Simulation summary

Task: estimate the r²SCAN result for Ti4Ta2Sn3C4 (space group P-6m2).
Answer: theoretical Eg 0.0 eV

Q: What does HSE give for K3Ga3As4O12 (space group I-43d)?
A: The theoretical Eg is 5.5 eV.

Task: estimate the HSE result for Ba4C7 (space group P212121).
Answer: theoretical Eg 1.8 eV

Q: What does G0W0 with spin-orbit coupling give for Ba4Ta2S9 (space group C2/c)?
A: The theoretical Eg is 2.6 eV.

Task: estimate the r²SCAN result for Zr3Ni5Pd4 (space group Amm2).
Answer: theoretical Eg 0.0 eV

Q: What does r²SCAN+U give for LaBi8Fe7(BO3)16 (space group R-3)?
A: The theoretical Eg is 2.2 eV.

Task: estimate the HSE result for RuGaAl (space group Fdd2).
Answer: theoretical Eg 0.6 eV

Task: estimate the DD-r²SCANH with spin-orbit coupling result for Na2WO4 (space group Fd-3m).
Answer: theoretical Eg 8.9 eV

Task: estimate the HSE result for YbAlV2O8 (space group C2/m).
Answer: theoretical Eg 4.2 eV

Task: estimate the HSE result for Sr2Cu3TaO6 (space group P63/mcm).
Answer: theoretical Eg 3.2 eV

Q: What does HSE06 with spin-orbit coupling give for Be3Al2C3 (space group Cm)?
A: The theoretical Eg is 1.4 eV.

As measured, Cu3Nb2O8 (P-1) has a band gap of 2.5 eV (film, 145 nm, 295 K, UV-vis absorption edge).
Q: What does HSE give for Cu3Nb2O8 (space group P-1)?
A: The theoretical Eg is 3.2 eV.

Q: What does DD-r²SCANH with spin-orbit coupling give for Tl4HfS4 (space group P-1)?
A: The theoretical Eg is 2.1 eV.

Q: What does HSE06+D3 give for AlGeSe3 (space group R-3)?
A: The theoretical Eg is 2.2 eV.

Q: What does HSE give for Mg3In28CrN32 (space group P3m1)?
A: The theoretical Eg is 1.1 eV.

Task: estimate the r²SCANh result for Mg15Hf16GeN32 (space group P-4m2).
Answer: theoretical Eg 0.1 eV

As measured, La2O3 (P-3m1) has a band gap of 5.5 eV.
Task: estimate the DD-RSH-CAM with spin-orbit coupling result for A-lanthanum oxide.
Answer: theoretical Eg 6.3 eV

As measured, WSeS (P3m1) has an optical gap of 1.84 eV (film, 1 layer, photoluminescence band centre).
Task: estimate the HSE result for tungsten sulfoselenide (WSeS) (space group P321).
Answer: theoretical Eg 1.6 eV

Task: estimate the HSE result for LiIn3Al2As4Te2 (space group P-4m2).
Answer: theoretical Eg 1.5 eV

Task: estimate the HSE result for SbB3O6 (space group P63).
Answer: theoretical Eg 5.1 eV

Q: What does r²SCAN+rVV10 give for CdBe3Te4 (space group P-43m)?
A: The theoretical Eg is 2.2 eV.

Task: estimate the DD-r²SCANH with spin-orbit coupling result for Rb3BiO3 (space group P213).
Answer: theoretical Eg 5.7 eV

Task: estimate the HSE result for Cu7HfMo3O16(CO4) (space group P1).
Answer: theoretical Eg 2.7 eV

Q: What does DD-r²SCANH with spin-orbit coupling give for Al2SbAs (space group P-4m2)?
A: The theoretical Eg is 1.3 eV.

Task: estimate the G0W0 with spin-orbit coupling result for Sr2CdS2F2 (space group P42/nmc).
Answer: theoretical Eg 4.1 eV

Q: What does HSE give for CsLiO (space group P21/c)?
A: The theoretical Eg is 4.0 eV.

Task: estimate the HSE result for LaAlF6 (space group R-3).
Answer: theoretical Eg 8.9 eV

Q: What does HSE give for Pb15TcO16 (space group I4mm)?
A: The theoretical Eg is 1.1 eV.

Q: What does r²SCANh give for Cu23ZnAs7PoS32 (space group Cm)?
A: The theoretical Eg is 0.8 eV.

Task: estimate the HSE result for TaNCl2 (space group C2/m).
Answer: theoretical Eg 3.2 eV

Task: estimate the r²SCAN result for Ag8V7MoF48 (space group C2/m).
Answer: theoretical Eg 0.0 eV

Q: What does HSE give for Mg3Ga4O9 (space group C2/m)?
A: The theoretical Eg is 3.9 eV.